DFT results

At the HLE16 level, CrRuP (#62) (+2.4% equibiaxial strain in (001), other strain components zero) shows a highest spin magnetic moment among all atomic sites of 4.062 μB.
At the HSE06 level, FeMoS$_4$Cl (#129) shows a highest spin magnetic moment among all atomic sites of 3.189 μB.
According to SOGGA11, AgFeI$_4$ (#5) has a highest spin magnetic moment among all atomic sites of 3.488 μB.
According to PBEsol+SOC, YV$_2$O$_6$ (#162) has a highest spin magnetic moment among all atomic sites of 0.559 μB and a largest single-atom μ$_{orb}$ (magnitude) of 0.011 μB.
At the HSE06 level, MgCrF$_5$ (#15) (udud magnetic order) shows a highest spin magnetic moment among all atomic sites of 2.848 μB and an energy relative to the ferromagnetically initialized state of 0.236 meV per Cr atom.
At the PBEsol+U level, CsVCl3 (P63/mmc) (+1.5% biaxial strain in the (0001) plane, other dimensions held) (remark: doubtful) shows a highest spin magnetic moment among all atomic sites of 2.679 μB. Experiment gives unstrained CsVCl3 (P63/mmc) an ordered moment of 1.97 μB (for V, extrapolated to 0 K, by neutron scattering).
At the r2SCAN level, MgMnO2 (P21/m) shows a highest spin magnetic moment among all atomic sites of 4.463 μB.
At the sX-LDA level, Na$_3$NpO$_4$ (#69) shows a highest spin magnetic moment among all atomic sites of 2.701 μB.